Simulation summary

Y2Se2HI (space group Pmm2), Br incorporated on the Se sublattice (10-fold site), 1 in 8; DFT-PBEsol (remark: doubtful); substitution energy: 0.57 eV
magnesium zinc oxide (MgZn5O6) (space group Cm), Ag incorporated on the Zn sublattice (site 5 of 5), 1 in 15; r²SCAN+D3(BJ); net spin moment of the cell: 1 μB; largest spin moment on one atom: 0.264 μB
ordered Sn0.5Si0.5O2 (space group Cmmm), (010) face, 12.9 Å film; DFT-PBE; ionization energy: 7.25 eV
ordered WGe0.5Si1.5 (space group Amm2); DFT-PBEsol; lattice constant a: 4.570 Å; lattice constant b: 4.574 Å; lattice constant c: 7.918 Å
MgAg2 intermetallic (space group Cmcm); PET-OMAD-S (machine-learned potential); volume: 17.2 Å³ per atom
beryllium zinc fluoride (Be2ZnF6) (space group C222); PBE+D3(BJ); hole mass (harmonic mean over directions): 3.724 m_e
zinc-blende GaP (space group F-43m); DFT-PBE; lattice constant a: 5.506 Å; vs measured: a = 5.45 Å (zinc blende)
strontium silver arsenide (SrAgAs) (space group P63/mmc); DFT-r2SCAN; lattice constant a: 4.537 Å; lattice constant c: 8.388 Å; density: 6.006 g/cm³; mean distance to the nearest neighbour: 2.865 Å; shortest distance between two atoms: 2.619 Å; vs measured: a = 4.528, c = 8.294 Å (powder XRD)
ordered Si2Sn0.5Ge0.5C (space group I-4); DFT-PBEsol; shear modulus (Hill average): 80.41 GPa; Young's modulus (Hill average): 197.8 GPa; highest zone-centre vibration of the computed cell: 685.4 cm⁻¹; energy of mixing from Si2CGe and Si2CSn in the I-42d structure: 23.91 meV/atom; Poisson's ratio (Hill average): 0.230; longitudinal speed of sound in a polycrystal: 7.287 km/s
Hf5NbCN5 (space group P3m1), vanadium incorporated on the Hf sublattice (site 4 of 5), 1 in 15; SevenNet-l3i5 (machine-learned potential); substitution energy: 2.05 eV
ordered Hf0.4Zr0.4Ti0.2N (space group R3m), neutral H interstitial defect, 40-atom cell, from the pure elements; DFT-r2SCAN; formation energy: 1.41 eV
ordered Sn0.25Ge0.25Si0.5O2 (space group C2); MACE-MPA-0 (machine-learned potential); volume: 16.8 Å³ per atom